Calculations on RbKNaCuF6 (F-43m, No. 216) with r2SCAN yield a magnetic moment of 0.20 μ_B/atom.
Calculations on a neutral Ni_La center in La2Ni3AuAs4 (P-4m2, No. 115) (30-atom supercell, referenced to the pure elements) with HSE06 (remark: doubtful: it includes the strain energy of another functional's geometry) yield a defect formation energy of 5.32 eV.
Calculations on a Sr_Ba center in BaH5O3Cl (P4/nmm, No. 129) (sublattice concentration 1/4) with HSE06+D3(BJ) (remark: doubtful: it includes the strain energy of another functional's geometry) yield a ΔE_sub of 0.29 eV.
With PET-OMAD-S (machine-learned potential), we obtain for a (111) slab of Hf3Si (Pm-3m, No. 221) (7.3 Å thin film) a specific surface energy of 1.72 J/m².
With HISS, we obtain for a (001) slab of Cs2IrOCl5 (Cmcm, No. 63) (4.3 Å thin film) a calculated bandgap energy of 3.42 eV.
With HSEsol, we obtain for a Te_Ag center in wurtzite-stannite Ag2HgSnSe4 (sublattice concentration 1/8) a calculated largest spacing between adjacent energy levels near the Fermi level of 0.588 eV, a calculated E_gap (HOMO-LUMO) of 0.588 eV, a total spin moment m_s of the cell of 1 μ_B and a maximum local spin moment of 0.481 μ_B.
With HSE06, we obtain for a (100) slab of LaMnRuP2 (I-4m2, No. 119) (6.0 Å thin film) (remark: doubtful: it includes the strain energy of another functional's geometry) a specific surface energy of 0.96 J/m².
With r2SCAN, we obtain for Pd14CuBi (Amm2) a mean density of states in a window of roughly ±0.4 eV centred on E_F of 1.289 states/eV per atom.
Calculations on Nb6Mo5Cu (Immm, No. 71) with PET-OMat-S (machine-learned potential) yield a K_0 of 199 GPa.
With SevenNet-0 (machine-learned potential), we obtain for MgPt5Zn4 (P4/mmm) a volume of 15.0 Å3/atom.
With PBEsol, we obtain for a Si_Al center in fluorite-type AuAl2 (sublattice concentration 1/16) a ΔE_sub of 0.71 eV.
Calculations on a Cl_Br center in CsScMnBr6 (P312, No. 149) (5.56% Cl doping) with r2SCAN yield a calculated largest spacing between adjacent energy levels near the Fermi level of 2.783 eV and a calculated E_gap (HOMO-LUMO) of 2.783 eV.
Calculations on a (100) slab of La2Sc2Sb2P (I4/mmm, No. 139) (7.2 Å thin film) with r2SCAN yield a mean distance to the closest neighbouring atom of 2.779 Å, an extent of the slab's atomic coordinates along the surface normal of 5.497 Å and a shortest interatomic distance of 2.423 Å.
With HSE06, we obtain for a neutral Se interstitial in Hg2Zn3Se5 (Cm) (30-atom cell) a calculated largest spacing between adjacent energy levels near the Fermi level of 0.839 eV and a calculated E_gap (HOMO-LUMO) of 0.839 eV.
With HSE06, we obtain for BaCuCrS3 (P21/m, No. 11) (remark: doubtful: it includes the strain energy of another functional's geometry) a formation energy of -1.31 eV/atom.
Calculations on the (110) surface of B2 VRu (Pm-3m) (10.5 Å film) with r2SCAN yield a mean density of states in a window of roughly ±0.2 eV centred on E_F of 1.123 states/eV per atom.
With GAM, we obtain for a (001) slab of BaTiO3 (C2/m, No. 12) (12.1 Å thin film) (remark: doubtful: it includes the strain energy of another functional's geometry) a specific surface energy of 0.60 J/m².
Calculations on a (001) slab of Ag4Zn (C2/m, No. 12) (9.0 Å thin film) with PBEsol (remark: doubtful) yield a mean density of states in a window of roughly ±0.2 eV centred on E_F of 0.296 states/eV per atom.
With HSE06, we obtain for an In_Ga center (site 1 of 2) in Cu11Ga3 (Pm, No. 6) (sublattice concentration 1/6) a ΔE_sub of 0.45 eV.
With r²SCAN+SOC, we obtain for a (11-20) slab of Cs2TcF6 (P-3m1, No. 164) (12.4 Å thin film) a vacuum work function of 4.21 eV.
Calculations on a (100) slab of Z phase (TaCrN) (4.5 Å thin film) with r2SCAN (remark: doubtful) yield a mean density of states in a window of roughly ±0.2 eV centred on E_F of 0.507 states/eV per atom, a degree of spin polarisation around E_F of 36.70 % and a maximum local spin moment of 2.758 μ_B.
Calculations on RbNdS2 (R-3m) with PET-OMat-S (machine-learned potential) yield a volume of 29.8 Å3/atom. Measurements on RbNdS2 (R-3m) find a volume of 29.06 Å³/atom (293 K, diffraction).
With rev-vdW-DF2, we obtain for a W_Nb center (14-fold site) in Ti2Nb5Mo (I4/mmm, No. 139) (sublattice concentration 1/20) a mean density of states in a window of roughly ±0.4 eV centred on E_F of 1.429 states/eV per atom.
Calculations on a W_Mo center in cubic Mo4GaS8 (25% W doping) with PBEsol yield a mean density of states in a window of roughly ±0.4 eV centred on E_F of 0.518 states/eV per atom.
With PBEsol, we obtain for Sc3RuCoAl4 (P-6) a volume of 16.5 Å3/atom.
With PBEsol, we obtain for a (11-20) slab of CaHfO3 (R-3, No. 148) (11.0 Å thin film) a specific surface energy of 1.29 J/m².
With PBEsol, we obtain for Ru substituting for V in ZnV2O4 (I41/amd) (1 in 8) a mean density of states in a window of roughly ±0.4 eV centred on E_F of 0.609 states/eV per atom, a degree of spin polarisation around E_F of 8.52 %, a total spin moment m_s of the cell of 1.367 μ_B and a maximum local spin moment of 1.462 μ_B.
Calculations on rhombohedral double perovskite Ba2BiTaO6 with SOGGA11-X yield a calculated largest spacing between adjacent energy levels near the Fermi level of 5.512 eV and a calculated E_gap (HOMO-LUMO) of 5.512 eV. When Ba2BiTaO6 (R-3) is measured, the band gap is 3.2 eV (film, 40 nm, optical absorption).
With WC, we obtain for the (100) surface of Ti3Ga (Pmmn) (4.6 Å film) (remark: doubtful: it includes the strain energy of another functional's geometry) a specific surface energy of 2.11 J/m².
With r²SCAN+rVV10, we obtain for a (100) slab of YZnNiGe2 (I-4m2, No. 119) (8.0 Å thin film) a specific surface energy of 1.60 J/m².
Calculations on CuNCO (P21/m, No. 11) with r²SCAN+D3(BJ) yield a median optical excitation energy of 4.751 eV.
Calculations on a (11-20) slab of ordered Mg2PtIn0.5Al0.5 (P-6m2, No. 187) (11.2 Å thin film) with SG4 yield a mean density of states in a window of roughly ±0.2 eV centred on E_F of 0.518 states/eV per atom.